Simulation summary

According to WC, Pb$_{8}$S$_{6}$SeTe [R-3m] (remark: doubtful) has a conduction-band effective mass of 0.13 m₀.

At the optB88-vdW level, Ge$_{8}$SSe$_{7}$ [Cm] shows a conduction-band effective mass of 0.24 m₀.

According to SCAN, Mg$_{3}$S$_{2}$Se [Cm] has a conduction-band effective mass of 0.26 m₀.

At the GGA-PBE level, α-Ga2O3 [R-3c] (+0.5% biaxial strain in the (0001) plane) shows a conduction-band effective mass of 0.20 m₀. In experiments on Ga2O3 (alpha (corundum, rhombohedral), R-3c), the electron mass is 0.316 m_e (film, along c, infrared ellipsometry).